{"compound": "PuPt", "space_group": "Cmcm", "lab value": "saturation moment per atom 0.11 μB (magnetisation)", "method": "PBEsol+SOC", "net magnetization [Bohr magnetons per atom]": 2.43}
{"compound": "iron monoboride", "space_group": "Cmcm", "lab value": "FeB (Pnma): volume 8.23 Å³/atom (300 K, diffraction)", "method": "GGA-PBEsol", "volume per atom [A^3/atom]": 7.7}